[PBEsol] Cu2IrCo3Ba2 [#6]: net magnetization = 0.40 μ_B/atom
[HSE06] Ti2ScN2 [#71]: mean density of states in a window of roughly ±0.2 eV centred on EF = 0.394 states/eV per atom
[r²SCAN] Zn3Pt2La [#191], constrained to the SrPt2Zn3 lattice: calculated band gap Eg = 0.00 eV
[PBEsol] Au2HfMg [#225]: lowest Γ-point phonon frequency excluding acoustic modes (imaginary reported as negative) = 71.05 cm^-1
[Hartree-Fock] ordered Hg0.4Zn0.6Se0.8Te0.2 [#160]: calculated min. direct gap = 6.234 eV
[HSE06] AlAu2Pt [#140]: volume = 16.0 Å³ per atom
[PET-OMat-S (machine-learned potential)] RhTaGe [#216]: volume = 17.8 Å³ per atom
[HSE06] SnCuAg [#44]: mean density of states in a window of roughly ±0.2 eV centred on EF = 0.248 states/eV per atom, ⟨vF⟩ = 11.47 10⁵ m/s
[r2SCAN-L] Sn3CaSe4 [#65]: volume = 27.4 Å³ per atom
[PBEsol] CaMgIn2 [Fm-3m]: ΔEf = -0.35 eV per atom
[r²SCAN] CsTiO6I [P312], -3% biaxial strain in the (0001) plane: calculated band gap Eg = 2.88 eV
[PET-OMAD-S (machine-learned potential)] YMgCa2 [#99]: polycrystalline shear modulus in the Voigt-Reuss-Hill approximation = 12.42 GPa, isotropic Young's modulus in the Voigt–Reuss–Hill (VRH) scheme = 31.87 GPa, C11 = 40.18 GPa, C12 = 11.54 GPa, C13 = 22.18 GPa, C33 = 28.68 GPa
[SCAN] alpha-bismuth oxide [#14]: calculated min. direct gap = 2.787 eV [lab value: Bi2O3 (β, tetragonal, P-421c): band gap 2.58 eV]
[r²SCAN] Al5NiRu4 [#123]: resistivity ρ at 300 K = 11.1 uOhm cm
[r²SCAN] PbLaRbF6 [#143]: calculated min. direct gap = 5.701 eV
[PET-OMAD-S (machine-learned potential)] In2SbBi [P-4m2]: volume = 36.2 Å³ per atom
[r²SCAN] double perovskite TaErBa2O6: mean density of states in a window of roughly ±0.2 eV centred on EF = 0.818 states/eV per atom, spin polarisation near the Fermi level = -100 %, largest on-site spin moment = 2.884 μ_B
[HSE06] ZrTiAg [I4mm], +1% uniaxial strain along [100]: mean density of states in a window of roughly ±0.2 eV centred on EF = 0.359 states/eV per atom, ⟨vF⟩ = 5.052 10⁵ m/s, strain energy = 0.663 meV atom⁻¹, uniaxial stress (tension positive) = 1.175 GPa
[HSE06] A15-type V3Ge, +2.4% uniaxial strain parallel to [110]: calculated band gap Eg = 0.00 eV [lab value: unstrained V3Ge (Pm-3n): band gap 0 eV (a metal, no gap)]
[r²SCAN] PtNiY2C [#123]: ρλ product along [001] = 8.855 10⁻¹⁶ Ω m²
[r²SCAN] Ba2BO3Br [#150]: electron band mass = 0.52 m0
[LDA] ZnCuV4 [#123]: mean density of states in a window of roughly ±0.2 eV centred on EF = 0.879 states/eV per atom
[HSE06] CuCd5 [#123] (remark: doubtful: it relaxed to a cell whose proportions differ from the given one's by over 8%): ΔEf = 0.01 eV per atom
[PBEsol] ZnAgSr [#129] (remark: without LO-TO splitting): maximum zone-center phonon frequency (no LO-TO splitting) = 151 cm^-1